With HSE, we obtain for NaCoS2O8 (space group C2/m) a calculated band gap of 2.24 eV.

With HSE, we obtain for OsYbF6 (space group Fm-3m) a calculated band gap of 0.89 eV.

With HSE, we obtain for Fr3OsO4 (space group I4/mmm) a calculated band gap of 1.62 eV.

Calculations on FrAs2S4 (space group P-1) with r2SCAN+rVV10 yield a calculated band gap of 1.98 eV.

Calculations on InHTe (space group C2/m) with HSE yield a calculated band gap of 1.95 eV.

Calculations on Pt3NiY4 (space group Pmm2) with r²SCAN yield a calculated band gap of 0.00 eV.

Calculations on ZrTl2Se3 (space group P21/m) with r2SCAN+rVV10 yield a calculated band gap of 0.56 eV.

Calculations on AgMnI4O12 (space group P-1) with r2SCAN+rVV10 yield a calculated band gap of 1.43 eV.

Calculations on HgAsP (space group Cm) with r2SCAN+rVV10 yield a calculated band gap of 0.00 eV.

With HSE, we obtain for magnesium tantalate (space group Pmn21) a calculated band gap of 4.67 eV. Experiment gives MgTa2O6 (P42/mnm) an optical gap of 4.28 eV (at an unstated temperature, from the absorption edge in transmission, on a single crystal).

With HSE, we obtain for HgMgTe2 (space group Pmn21) a calculated band gap of 1.35 eV.

With HSE, we obtain for BiAgSBr2 (space group Cmcm) a calculated band gap of 1.35 eV.

With r²SCAN, we obtain for AlGa2La3O9 (space group P-3m1) a calculated band gap of 3.93 eV.

With HSE, we obtain for CoSrF4 (space group P21) a calculated band gap of 5.15 eV.

With HSE, we obtain for TiTl2Ge3O9 (space group P63/m) a calculated band gap of 4.01 eV.

With HSE, we obtain for C13H18N4O3S (space group P-1) a calculated band gap of 3.35 eV.